{"formula": "alpha-LiSiNO", "case": "Ag_Li, 1 in 8", "xc": "PBE", "computed largest energy gap near the Fermi level [eV]": 3.573, "computed HOMO-LUMO energy gap ΔEHL [eV]": 3.573}
{"formula": "zinc blende AlP", "case": "(110) facet, 5.8 Å film", "xc": "WC", "ionization potential [eV]": 5.6}
{"formula": "Sc2GaBAl4N8", "sg": "I-4m2", "xc": "revPBE", "remark": "doubtful: it includes the strain energy of another functional's geometry", "formation enthalpy [eV/atom]": -0.9}
{"formula": "InSbSe3", "sg": "R3m", "case": "freestanding sheet, 2 layers", "xc": "LDA", "computed energy gap [eV]": 0.4, "experimental value": "bulk InSbSe3 (Pnma): band gap 0.92 eV (optical measurement)"}
{"formula": "Ta4NbN5", "sg": "P-6m2", "case": "neutral Ta vacancy (site 2 of 2), 40-atom cell, from the pure elements", "xc": "MACE-MPA-0 (machine-learned potential)", "ΔEf [eV]": 2.1}
{"formula": "LuF3", "sg": "P-3m1", "case": "(10-10) facet, 6.6 Å film", "xc": "PET-OMat-S (machine-learned potential)", "E_surf [J m-2]": 0.3}
{"formula": "Al3As2Sb", "sg": "P3m1", "case": "(11-20) facet, 8.3 Å film", "xc": "HSE06@PBE", "ionization potential [eV]": 5.4}
{"formula": "HfSiO4", "sg": "F-43m", "case": "(110) surface, 5.8 Å film", "xc": "PBE0@PBE", "computed energy gap [eV]": 3.4, "experimental value": "bulk HfSiO4 (amorphous): band gap 6.0 eV"}
{"formula": "Si3C", "sg": "P3m1", "case": "V_Si^{×} (site 1 of 9), 36-atom cell", "xc": "GFN1-xTB (tight binding)", "electronic density of states near the Fermi level (within about 0.4 eV) [states/eV per atom]": 0.272}
{"formula": "SiSn", "sg": "P3m1", "case": "Bi_Sn (next to 4 Sn), 1 in 12", "xc": "PBE", "electronic density of states near the Fermi level (within about 0.4 eV) [states/eV per atom]": 0.236}
{"formula": "B1 NbC", "case": "(110) facet, 11.0 Å film", "xc": "PBEsol", "electronic density of states near the Fermi level (within about 0.2 eV) [states/eV per atom]": 0.385}
{"formula": "AuAg3", "case": "(0001) film, about 9 Å thick, with Mg for the outermost Ag", "xc": "PBEsol", "computed energy gap [eV]": 0.0}
{"formula": "CdHgSTe", "sg": "Pmm2", "case": "As_Te (next to 2 Cd and 2 Hg), 1 in 8", "xc": "PBE", "computed HOMO-LUMO energy gap ΔEHL [eV]": 0.000}
{"formula": "InGaS2", "sg": "P-3m1", "xc": "HSEsol", "computed Eg (direct) [eV]": 1.822}
{"formula": "Sc2TiSiO7", "sg": "Cm", "case": "(010) facet, 8.8 Å film", "xc": "PBE", "computed Eg (direct) [eV]": 3.806}
{"formula": "SiGe", "sg": "P-6m2", "case": "P_Ge, 12.5% P", "xc": "LDA", "computed HOMO-LUMO energy gap ΔEHL [eV]": 0.000}